DFT results

O1-CoO2 in P-3m1 by r2SCAN+D3(BJ) -> cell volume per atom 10 Å³ per atom; vs experimental value: CoO2 (Cm): volume 10.12 Å³/atom (diffraction)
spinel disodium tungstate by LAK -> cell volume per atom 13 Å³ per atom; vs experimental value: volume 13.59 Å³/atom (298 K, diffraction)
FeB-type lanthanum monosilicide in Pnma by GGA-PBEsol -> cell volume per atom 25 Å³ per atom; vs experimental value: volume 25.16 Å³/atom (diffraction)
beta-GaS in P63/mmc by PET-OMAD-S+D3(BJ) (machine-learned potential) -> cell volume per atom 20 Å³ per atom; vs experimental value: volume 21.57 Å³/atom (diffraction)
zinc blende indium(III) arsenide in F-43m by LAK -> cell volume per atom 30 Å³ per atom; vs experimental value: volume 27.79 Å³/atom (diffraction)
In3YO6 in Pm by SevenNet-0 (machine-learned potential) -> cell volume per atom 13 Å³ per atom
Al2CuCo in Pmn2_1 by GGA-PBEsol -> cell volume per atom 12 Å³ per atom
MnYAs2 in P4/nmm by GGA-PBE -> cell volume per atom 19 Å³ per atom
RuAl3Sc4 in Im-3m by GGA-PBEsol -> cell volume per atom 18 Å³ per atom
NbTiHf2O8 in I-4m2 by MACE-MPA-0 (machine-learned potential) -> cell volume per atom 11 Å³ per atom
Zr4SiN3 in P2/m by AM05 -> cell volume per atom 14 Å³ per atom
TiHfMg2O6 in R3m by MACE-MPA-0 (machine-learned potential) -> cell volume per atom 13 Å³ per atom